First-principles data

formula	symmetry	system	method	remark	result	expt.
barium nickelate(11-20) surface	P6_3cm, no. 185	NM calculation	DFT (r2SCAN)	-	surface energy 0.69 J/m²	-
aluminum vanadate	Cmcm, no. 63	-	hybrid DFT (HSE06)	-	highest vibration at Γ, without the longitudinal shift, in HSE06 1025 cm⁻¹; strength of the strongest infrared line in HSE06 1173 km/mol per formula unit; strength per volume of all the infrared lines in HSE06 89.42 km/mol per Å³; share of the strongest infrared line in the strength of all, in HSE06 20 %	-
2H-YCuO2	P63/mmc	-	DD-r2SCANH with spin-orbit coupling	-	calculated band gap 4.56 eV	YCuO2 (phase not stated): optical gap = 3.5 eV
SrCu2Si2(112) surface	I4/mmm, no. 139	-	DFT (r2SCAN)	-	surface energy 1.04 J/m²	-
Cu2MgSiSeS3	Pmn2_1, no. 31	-	DFT (r2SCAN)	-	formation energy -0.79 eV per atom	-
CsZnTiOF5	Imma, no. 74	-	r2SCAN+rVV10	-	net magnetic moment 0.00 μB per atom	-
barium digermanate	Cmce, no. 64	-	DFT (PBEsol)	-	density 6.18 g/cm³; energy above competing phases 16 meV/atom	-
V4Ru5Zn	R-3m, no. 166	-	DFT (r2SCAN)	the magnetic order is undecided	largest atomic moment 0.48 μB; magnetisation 0.10 T; size of the spin polarisation at Fermi level 52 %; lead of parallel spins over the best other order 4 meV per magnetic atom	-
CaCu5-type YCu5	P6/mmm	-	DFT (r2SCAN)	-	density 7.75 g/cm³; energy above competing phases -34 meV/atom; cohesive energy 4.13 eV/atom; states at Fermi level 0.47 per eV per atom	-
Hf3O3N2	Cmcm	(010) surface	r2SCAN+rVV10	-	surface energy 1.46 J/m²	-
Ag2AlBSe4	I-4	-	hybrid DFT (HSE06)	-	calculated band gap 2.43 eV	-
Ag2Ga2TeS3	C2, no. 5	temperature: 600, bands: hse06, carriers: holes, doping: 19	perturbation theory (r2SCAN)	-	electronic permittivity, as AMSET was given it 7.1	-
rubidium tetracyanoplatinate	Imma, no. 74	-	DFT (r2SCAN)	-	volume 21.1 Å³ per atom	volume = 21.08 Å³/atom (diffraction)
BeGeAsP	Cc, no. 9	-	hybrid DFT (HSE06)	-	calculated least direct gap 1.71 eV; calculated band gap with spin-orbit coupling 1.31 eV; density 4.21 g/cm³; energy above competing phases 4 meV/atom	-
PdZrF6	R-3, no. 148	-	r2SCANh	-	largest atomic moment 1.50 μB; magnetisation 0.00 T; lead of parallel spins over the best other order -5 meV per magnetic atom	-
Fe13Co3	P4/mmm, no. 123	-	DFT (r2SCAN)	-	ratio of the second-greatest to the greatest of the three principal plasma energies 0.98; share of sunlight that a flat surface absorbs 39 %; transmittance of daylight through a film 10 nm thick 24 %; plasmonic quality −ε1/ε2 at 633 nm 0.05; reflectance at 633 nm 54 %; contrast of the reflectance between polarisations at 633 nm 1 points	-
hexagonal LiZnSb	P63mc	-	hybrid DFT (HSE06)	-	calculated least direct gap 1.06 eV; calculated band gap with spin-orbit coupling 0.81 eV	-
HfZr5N5	C2/m, no. 12	-	anisotropic Eliashberg theory in r2SCAN	-	superconducting temperature by anisotropic Eliashberg theory in r2SCAN 5.5 K	-
Ni2FeSbO6	R3	-	hybrid DFT (HSE06)	-	formation energy -1.54 eV per atom	-
LiInSiO4	Pnma	-	hybrid DFT (HSE06)	-	volume 11.1 Å³ per atom	volume = 11.02 Å³/atom (293 K, diffraction)
Lu3CuGeSe7	P6_3, no. 173	-	strained cells' levels (r2SCAN, without spin-orbit coupling)	-	electrons' deformation potential 2.1 eV	-
Zr2NiSi	P21/m	(11-2) surface, no spin	DFT (r2SCAN)	-	work function 4.10 eV	-
Sr2Ir2In	C2/c, no. 15	-	DFT (r2SCAN)	-	density 9.01 g/cm³; energy above competing phases 10 meV/atom; cohesive energy 4.49 eV/atom; states at Fermi level 0.53 per eV per atom	-
Sr3B2N4	Pm-3m, no. 221	-	hybrid DFT (HSE06)	-	calculated band gap 3.07 eV	-
KAu3In4	P4/mmm	(102) surface	r2SCAN+rVV10	-	surface energy 0.70 J/m²	-
MnCo5Ga2	I4/mmm, no. 139	-	DFT (r2SCAN)	-	bulk modulus 190 GPa	-
MgZnS2	P-4m2, no. 115	-	first-order quasi-harmonic phonons in HSE06 (with r2SCAN's k-mesh correction)	-	volume at 300 K with vibrations by HSE06 21.53 Å³ per atom; share of the positive part of the expansion at 300 K that modes with a negative Grüneisen parameter cancel, by HSE06 20 %	-
SmAuSb2(101) surface	P4/nmm, no. 129	-	DFT (r2SCAN)	-	surface energy 0.74 J/m²	-
Sr7Bi3O2	I4/mmm, no. 139	-	DFT (r2SCAN)	-	width of the hyperbolic range of photon energy 0.00 eV; chroma C* 11; lightness L* 60; redness a* -4; yellowness b* -10; least plasma energy over polarisations 1.23 eV	-
Zr6AlO	R-3, no. 148	-	DFT (r2SCAN)	-	phonon-limited resistivity at 300 K along the best direction in r2SCAN, with any correction for spin-orbit coupling 74.51 μΩ cm	-
Y3Sb2Te	Immm	(103) surface	r2SCAN+rVV10	-	surface energy 0.71 J/m²	-
InGe2SbTe5	P3m1, no. 156	-	r2SCAN+rVV10	-	plasma frequency along a 1.63 eV; plasma frequency along b 1.63 eV; plasma frequency along c 1.48 eV; highest plasma frequency of any direction 1.63 eV	-